Crystal & Symmetry & System & Functional & Result & measured \\
\hline
Cu2HgSnSe2Te2 & P1 & P1 order with 50% unlike pairs & PET-OMAD-S (machine-learned potential) & VRH shear modulus G 14.87 GPa; VRH-averaged elastic modulus E 40.52 GPa; maximum zone-centre vibrational frequency of the computational cell 230.3 cm⁻¹; configurational energy (C2 ordering taken as zero) 38.59 meV per atom; Poisson's ratio from the Hill-averaged bulk and shear moduli 0.363; isotropic aggregate V$_{P}$ 3.215 km/s & - \\
PdNi$_{2}$ & P2/m & - & EAM (force field) & VRH shear modulus G 37.88 GPa; VRH-averaged elastic modulus E 104.7 GPa; Poisson's ratio from the Hill-averaged bulk and shear moduli 0.382; isotropic aggregate V$_{P}$ 4.455 km/s; transverse elastic wave velocity in the polycrystal 1.950 km/s; elastic Debye temperature θ$_{D}$ 283.0 K & - \\
Hf2ZrGeO8 & Cmmm & - & MACE-MPA-0 (machine-learned potential) & VRH shear modulus G 96.29 GPa; VRH-averaged elastic modulus E 247.8 GPa; Poisson's ratio from the Hill-averaged bulk and shear moduli 0.287; isotropic aggregate V$_{P}$ 6.586 km/s; transverse elastic wave velocity in the polycrystal 3.602 km/s; elastic Debye temperature θ$_{D}$ 520.9 K & - \\
In$_{3}$CuAs$_{2}$S$_{2}$ & P$\bar{4}$m2 & - & DFT-r2SCAN & VRH shear modulus G 26.22 GPa; VRH-averaged elastic modulus E 69.19 GPa; elastic stiffness constant C$_{11}$ 112.0 GPa; elastic stiffness constant C$_{12}$ 32.44 GPa; elastic stiffness constant C$_{13}$ 52.00 GPa; elastic stiffness constant C$_{33}$ 79.34 GPa & - \\
TiTa$_{2}$Sr$_{3}$O$_{9}$ & P$\bar{3}$m1 & - & MACE-MPA-0 (machine-learned potential) & VRH shear modulus G 82.29 GPa; VRH-averaged elastic modulus E 212.9 GPa; elastic stiffness constant C$_{11}$ 275.1 GPa; elastic stiffness constant C$_{12}$ 111.7 GPa; elastic stiffness constant C$_{13}$ 128.3 GPa; elastic stiffness constant C$_{33}$ 262.0 GPa & - \\
Bi$_{4}$Sc$_{5}$Te & Immm & - & PET-MAD-S 1.6 (machine-learned potential) & VRH shear modulus G 30.07 GPa; VRH-averaged elastic modulus E 76.87 GPa; Poisson's ratio from the Hill-averaged bulk and shear moduli 0.278; isotropic aggregate V$_{P}$ 3.659 km/s; transverse elastic wave velocity in the polycrystal 2.029 km/s; elastic Debye temperature θ$_{D}$ 224.3 K & - \\
HgBeSiSe$_{4}$ & I$\bar{4}$ & on the lattice of BeHgGeSe4 & DFT-PBEsol & VRH shear modulus G 23.80 GPa; VRH-averaged elastic modulus E 59.51 GPa; elastic stiffness constant C$_{11}$ 60.32 GPa; elastic stiffness constant C$_{12}$ 25.23 GPa; elastic stiffness constant C$_{13}$ 31.58 GPa & - \\
ZrMnNi6 & P4/mmm & - & MACE-MPA-0 (machine-learned potential) & VRH shear modulus G 88.54 GPa; VRH-averaged elastic modulus E 229.6 GPa; elastic stiffness constant C$_{11}$ 318.6 GPa; elastic stiffness constant C$_{12}$ 106.8 GPa; elastic stiffness constant C$_{13}$ 143.7 GPa; elastic stiffness constant C$_{33}$ 267.2 GPa & - \\
GeSnSTe & P4/mmm & - & PET-MAD-S 1.6 (machine-learned potential) & VRH shear modulus G 29.72 GPa; VRH-averaged elastic modulus E 74.85 GPa; elastic stiffness constant C$_{11}$ 87.53 GPa; elastic stiffness constant C$_{12}$ 55.85 GPa; elastic stiffness constant C$_{13}$ 9.04 GPa; elastic stiffness constant C$_{33}$ 143.4 GPa & - \\
ilmenite-type calcium tin oxide & - & - & rigid-ion Morse (force field) & VRH shear modulus G 64.40 GPa; VRH-averaged elastic modulus E 167.1 GPa; elastic stiffness constant C$_{11}$ 247.4 GPa; elastic stiffness constant C$_{12}$ 110.8 GPa; elastic stiffness constant C$_{13}$ 88.32 GPa; elastic stiffness constant C$_{33}$ 185.5 GPa & CaSnO3 (Pnma): shear modulus = 89.3 GPa (powder, ultrasonic interferometry) \\